formula	symmetry	case	functional	remark	result	measured
K3Ta2AsSe11	Cc	r2SCAN+rVV10 optimized structure	G0W0@r2SCAN	-	calculated min. direct gap 2.38 eV	-
hübnerite (manganese tungsten oxide)	-	-	PBEsol	without LO-TO splitting	highest phonon wavenumber at q = 0 (without LO–TO splitting) 779 1/cm	highest zone-centre phonon = 885 cm⁻¹ (Raman and IR spectroscopy)
D022 TaPd3	I4/mmm	-	AM05	-	net magnetization 0.00 μ_B/atom	-
GdMnO3 (gadolinium manganite)	Pnma	-	PBE	-	spin moment per Gd atom 6.80 μ_B; spin moment per Mn atom 3.05 μ_B	-
InSb2S4Cl	C2/m	-	PBEsol	-	formation energy -0.51 eV/atom	-
Nb4AlC3 MAX phase	-	-	revTPSS	-	average volume per atom 12.9 Å³/atom	-
monoclinic copper monoxide	C2/c	-	LDA	-	net magnetization 0.00 μ_B/atom	-
spinel Sn3N4	Fd-3m	on the r2SCAN structure	AFQMC	in a supercell of 14 atoms, carried to the infinite crystal by the RPA	average volume per atom 13.0 Å³/atom	-
NaInO2	R-3m	-	vdW-DF2	-	lattice parameter a 3.339 angstrom; c-axis length 16.621 angstrom	a = 3.235, c = 16.35 Å (CsCl2I type)
BaMn2As2 (barium manganese arsenide)	I4/mmm	-	r2SCAN	-	calculated VBM–CBM gap 0.59 eV	band gap = 0.86 eV (single crystal, infrared transmission)
hcp Tc	P63/mmc	-	rVV10	-	average volume per atom 14.8 Å³/atom	volume = 14.30 Å³/atom (diffraction)
full-Heusler Ru2MnSi	-	-	r2SCANh	-	average volume per atom 12.7 Å³/atom	-
Pt2Al3	P-3m1	-	PET-OMATPES (a learned potential that was trained on r2SCAN), at its own relaxed structure and not DFT's	-	formation energy -1.09 eV/atom	formation enthalpy = -475 kJ/mol (quoted from the de Boer and Pretorius compilations)
α-gallium(III) fluoride	-	-	PBE0	-	formation energy -2.79 eV/atom	formation enthalpy = -1160 kJ/mol (298 K, thermochemical tables)
La2S3 (dilanthanum trisulfide)	Pnma	-	rVV10	-	formation energy -2.31 eV/atom	formation enthalpy = -1184 kJ/mol
K2CuGa3Se6	C2/c	r2SCAN+rVV10 optimized structure	r2SCAN0	-	calculated VBM–CBM gap 3.33 eV	-
LaAgSb2	P4/nmm	-	PBE+D3	-	lattice parameter a 4.387 angstrom; c-axis length 10.644 angstrom	a = 4.394, c = 10.868 Å (tetragonal layered, single crystal, 240 K, single-crystal X-ray diffraction)
CsCl-type caesium bromide	Pm-3m	r2SCAN+rVV10 optimized structure	HISS	-	calculated min. direct gap 6.30 eV	band gap = 7.3 eV
ordered Ba0.6Sr0.4TiO3	C2/m	geometry optimized at the r²SCAN-D4 level	r2SCAN	-	high-frequency dielectric constant 5.88	-
CaI2 (calcium diiodide)	P-3m1	-	revPBE	it relaxed far from the starting structure	average volume per atom 58.3 Å³/atom	-
Ru (elemental ruthenium)	-	-	r2SCAN+rVV10	-	bulk elastic modulus 350 GPa	bulk modulus = 320.8 GPa (300 K)
filled skutterudite EuOs4Sb12	-	-	PBE	-	spin moment per Eu atom 6.81 μ_B; spin moment per Os atom 0.08 μ_B	-
GGG garnet	-	-	r2SCAN0	-	formation energy -2.82 eV/atom	-
L12-ordered Mn3Ir	-	-	PBEsol	-	average volume per atom 11.9 Å³/atom	-
bunsenite (nickelous oxide)	-	-	rVV10	in its own antiferromagnetic order	net magnetization 0.00 μ_B/atom	-
RbFeMo2O8 (rubidium iron molybdate)	P-3m1	-	HSE06	-	spin moment per Fe atom 4.09 μ_B	RbFeMo2O8 (P-3): ordered moment = 3.9 μB (for Fe, 2 K, neutron diffraction)
rock-salt NaCl	Fm-3m	-	PBE+D3	-	average volume per atom 21.7 Å³/atom	volume = 22.43 Å³/atom (diffraction)
beta-KBiSe2	-	r2SCAN+rVV10 optimized structure	HSE06 with spin-orbit coupling	-	calculated min. direct gap 1.47 eV	KBiSe2 (alloy, Fm-3m): band gap = 0.84 eV (diffuse reflectance)
LaAu	Pnma	-	LAK	-	average volume per atom 29.5 Å³/atom	-
Ruddlesden–Popper Sr3Ti2O7	-	with r2SCAN cell and atomic positions	HSE06 with spin-orbit coupling	-	calculated VBM–CBM gap 3.44 eV	band gap = 3.2 eV (layered perovskite)
CaZnOS	P63mc	-	PBE	-	calculated min. direct gap 2.69 eV	band gap = 3.7 eV (experimental value quoted from Sambrook et al. 2007)
Cs3Bi2Br9 (caesium bismuth bromide)	P-3m1	-	r2SCAN, corrected for spin-orbit coupling	-	formation energy -1.38 eV/atom	-